DFT results

According to PBE+U, BaGdMn<sub>2</sub>O<sub>5</sub> (#123) has a total magnetic moment per atom of 0.22 μ_B/atom.
At the PET-OMat-S (machine-learned potential) level, Cr<sub>4</sub>MoN<sub>5</sub> (#187) (remark: without LO-TO splitting) shows a highest-frequency Γ mode without LO–TO splitting of 642 cm⁻¹.
According to GFN1-xTB (tight binding), nickel monosilicide (#216) has a cell volume per atom of 18.0 Å³/atom. Experiment gives NiSi (Pnma) a volume of 12.09 Å³/atom (diffraction).
At the PBE level, PbTiO3 (Amm2) (-3% biaxial strain in the (100) plane) shows a calculated electronic band gap of 2.00 eV.
At the LDA level, ZnBiAlS<sub>4</sub> (#82) shows a cell volume per atom of 22.9 Å³/atom.
According to PBE+U, Gd<sub>2</sub>Pd<sub>2</sub>Ge (#43) has an a of 9.839 angstrom, a lattice parameter b of 15.55 angstrom and a unit cell dimension c of 5.599 angstrom.
At the r²SCAN level, W<sub>3</sub>MoGeSi<sub>7</sub> (#6) (-3% equibiaxial strain in (010)) shows a cell volume per atom of 12.9 Å³/atom.
At the PBE level, B2NAs (P3m1) shows a cell volume per atom of 9.9 Å³/atom.